{"formula": "BiNaS2", "sg": "R-3m, no. 166", "case": "(11-20) face, slab thickness = 8.1 Å", "xc": "DFT (r2SCAN)", "ionization energy [eV]": 4.94}
{"formula": "InGaAlAs3", "sg": "P3m1", "case": "(11-20) surface, 10.3 Å film", "xc": "DFT (LDA)", "ionization energy [eV]": 5.23}
{"formula": "strontianite (SrCO3)", "sg": "Pnma", "case": "(001) surface, 8.4 Å film", "xc": "PBEsol+D3(BJ)", "ionization energy [eV]": 4.06}
{"formula": "AlGaIn2Se2Te2", "case": "two-dimensional crystal", "xc": "WC", "ionization energy [eV]": 5.03}
{"formula": "SSeZn2", "sg": "Pmn2_1, no. 31", "case": "(100) face, slab thickness = 7.8 Å", "xc": "DFT (PBE)", "ionization energy [eV]": 6.10}
{"formula": "Ga3PSb2", "sg": "Imm2, no. 44", "case": "(100) face, slab thickness = 8.3 Å", "xc": "DFT (LDA)", "ionization energy [eV]": 5.00}
{"formula": "Al4AsSb3", "sg": "R3m", "case": "(11-20) surface, 4.3 Å film", "xc": "PBE+D3(BJ)", "ionization energy [eV]": 5.28}
{"formula": "S3Sb2", "sg": "R-3m, no. 166", "case": "two-dimensional crystal, layer count 1", "xc": "hybrid DFT (HSE06)", "ionization energy [eV]": 6.11}
{"formula": "BN", "case": "C substitutional on N in a sheet, 1/16 substitution", "xc": "DFT (r2SCAN)", "ionization energy [eV]": 5.81}
{"formula": "S4Se4Si3Sn", "case": "two-dimensional crystal", "xc": "DFT (r2SCAN)", "remark": "doubtful", "ionization energy [eV]": 6.28}
{"formula": "sylvite (ClK)", "case": "(110) face, slab thickness = 6.8 Å", "xc": "DFT (r2SCAN)", "ionization energy [eV]": 5.93, "lab value": "ClK (Fm-3m): ionisation energy = 8.6 eV (slow-electron absorption)"}
{"formula": "AlGaN2", "sg": "P3m1, no. 156", "case": "(11-20) face, slab thickness = 4.8 Å", "xc": "PBE0@PBE", "ionization energy [eV]": 6.69}
{"formula": "Cd2Te3Zn", "sg": "P3m1, no. 156", "case": "(11-20) face, slab thickness = 4.6 Å", "xc": "DFT (LDA)", "ionization energy [eV]": 5.61}
{"formula": "Al2N5Sc3", "sg": "C2/m, no. 12", "case": "(100) face, slab thickness = 3.5 Å", "xc": "DFT (PBE)", "ionization energy [eV]": 4.82}
{"formula": "InS2Tl-II", "case": "(11-20) face, slab thickness = 3.8 Å", "xc": "WC", "ionization energy [eV]": 5.72}
{"formula": "As2Ga3P", "sg": "Imm2, no. 44", "case": "(010) face, slab thickness = 11.8 Å", "xc": "PBE+D3", "ionization energy [eV]": 4.99}
{"formula": "Mg5S4Se", "sg": "R3m", "case": "(11-20) surface, 8.1 Å film", "xc": "DFT (PBEsol)", "ionization energy [eV]": 6.29}
{"formula": "Br4CdPb", "sg": "P2/m, no. 10", "case": "two-dimensional crystal, 2 monolayers", "xc": "HSE06@PBE", "ionization energy [eV]": 7.32}
{"formula": "HfSSe", "case": "sheet", "xc": "DFT (PBE)", "ionization energy [eV]": 5.82}
{"formula": "zinc-blende TeZn", "case": "(110) face, slab thickness = 10.9 Å", "xc": "HSE06@PBE", "ionization energy [eV]": 5.69, "lab value": "ionisation energy = 5.76 eV ((110) face)"}
{"formula": "AsIn4NP2", "sg": "R3m, no. 160", "case": "(11-20) face, slab thickness = 10.2 Å", "xc": "DFT (LDA)", "ionization energy [eV]": 5.12}
{"formula": "rutile GeO2", "sg": "P42/mnm", "case": "(001) surface, 5.8 Å film", "xc": "DFT (PBE)", "ionization energy [eV]": 8.06}
{"formula": "ZrO2", "sg": "P42/nmc", "case": "(100) surface, 5.4 Å film", "xc": "DFT (PBEsol)", "ionization energy [eV]": 4.99}
{"formula": "In2PAs", "sg": "R3m", "case": "(11-20) surface, 8.6 Å film", "xc": "hybrid DFT (HSE06)", "ionization energy [eV]": 5.46}
{"formula": "F3Lu", "sg": "P-3m1, no. 164", "case": "(10-10) face, slab thickness = 6.7 Å", "xc": "HSE06@PBE", "ionization energy [eV]": 11.23}
{"formula": "InO3Sc", "sg": "R-3, no. 148", "case": "(0001) face, slab thickness = 4.8 Å", "xc": "DFT (PBEsol)", "ionization energy [eV]": 5.42}
{"formula": "wurtzite ZnO", "sg": "P63mc", "case": "(10-10) surface, 8.5 Å film", "xc": "DFT (PBE)", "ionization energy [eV]": 5.82, "lab value": "ionisation energy = 7.82 eV ((10-10) face)"}
{"formula": "zinc-blende GeSi", "case": "(110) face, d_slab = 7.8 Å, hydrogen termination", "xc": "DFT (PBEsol)", "ionization energy [eV]": 4.54}
{"formula": "AlAs3Ga2", "case": "(11-20)-oriented slab, ~8 Å slab cut parallel to the {110} planes of the cubic parent structure", "xc": "DFT (PBEsol)", "ionization energy [eV]": 5.14}
{"formula": "GeSb2Te4", "case": "two-dimensional crystal", "xc": "DFT (PBEsol)", "remark": "doubtful", "ionization energy [eV]": 5.16}
{"formula": "SnTe", "sg": "R-3m, no. 166", "case": "two-dimensional crystal, 3 monolayers", "xc": "DFT (PBEsol)", "ionization energy [eV]": 4.25}
{"formula": "3R-MoS2", "sg": "R3m, no. 160", "case": "two-dimensional crystal, layer count 1", "xc": "DFT (r2SCAN)", "ionization energy [eV]": 6.11, "lab value": "MoS2 (2H monolayer, P63/mmc): ionisation energy = 6.02 eV (monolayer, UPS)"}